At the r²SCAN level, trigonal Sc3Hf6Ir6PdPt2Bi3Sb6 in No. 156 shows a computed smallest valence-to-conduction band separation at the same k-point of 0.06 eV. At the HSE level, trigonal In2GaAlSiTe4 in No. 164 shows a computed smallest valence-to-conduction band separation at the same k-point of 1.25 eV. At the HSE level, orthorhombic CsIrTaO6 in No. 74 shows a computed smallest valence-to-conduction band separation at the same k-point of 1.42 eV. According to HSE, GaSbO4 in I41md has a computed smallest valence-to-conduction band separation at the same k-point of 2.84 eV and a computed band gap including spin-orbit coupling of 2.84 eV. At the HSE level, β-NaFeO2-type MgSnN2 shows a computed smallest valence-to-conduction band separation at the same k-point of 2.30 eV. When MgSnN2 (alloy, Fm-3m) is measured, the band gap is 2.3 eV. According to r²SCAN, tetragonal NaBa4Be2Zr2B6O18ICl2 in No. 102 has a computed smallest valence-to-conduction band separation at the same k-point of 4.86 eV. According to HSE, monoclinic Cs5KTi2O7 in No. 4 has a computed smallest valence-to-conduction band separation at the same k-point of 4.92 eV and a computed band gap including spin-orbit coupling of 4.92 eV. At the HSE level, monoclinic TlHg2Cl5 in No. 11 shows a computed smallest valence-to-conduction band separation at the same k-point of 4.02 eV and a computed band gap including spin-orbit coupling of 3.77 eV.